[DFT-PBEsol] Eu2Pt6Si [C2/m]: mean distance from the Eu site to its 17 nearest neighbours = 3.247 Å
[DFT-r2SCAN] Fe6AlSnC2 [I4/mmm]: density of states within about 0.4 eV of the Fermi level = 0.676 states/eV per atom, spin polarisation near the Fermi level = -46.60 %, largest spin moment on one atom = 2.035 μB
[DFT-r2SCAN] Ni2PdIn4 [R-3m]: elastic constant C33 = 112.4 GPa, elastic constant C44 = 48.61 GPa, Poisson's ratio (Hill average) = 0.400, longitudinal speed of sound in a polycrystal = 3.812 km/s, transverse speed of sound in a polycrystal = 1.558 km/s, elastic Debye temperature = 196.1 K
[DFT-r2SCAN] RuPd3Ir2Si3 [Imm2]: formation energy = -0.51 eV/atom
[DFT-r2SCAN] RbKNaSb [P63mc]: volume = 39.6 Å³/atom
[rev-vdW-DF2] cyclododecasulfur (S), at 1.5 GPa: hole mass (harmonic mean over directions) = 1.278 m_e
[HSE06+D3(BJ)] C38H22 [P21/c] (remark: doubtful: the cell isn't fully relaxed): computed smallest direct gap = 1.986 eV, hole mass (harmonic mean over directions) = 3.421 m_e
[PET-OMat-S (machine-learned potential)] UCoAl [P-62m], +0.75% biaxial strain in the (0001) plane: volume = 16.7 Å³/atom
[r2SCANh] C5H10N2Te2 [C2/c], at 2 GPa: computed smallest direct gap = 2.059 eV
[vdW-DF-cx] La4IrO7 [C2/m], at 8 GPa: volume = 14.4 Å³/atom
[DFT-PBEsol] Ca2ScAgS4 [P2/m]: volume = 20.3 Å³/atom
[TASK] hexagonal Gd2O3, (11-20) biaxial strain, ε = +1.6%: computed band gap = 5.05 eV [observed: unstrained Gd2O3 (Ia-3): band gap = 5.4 eV (at an unstated temperature)]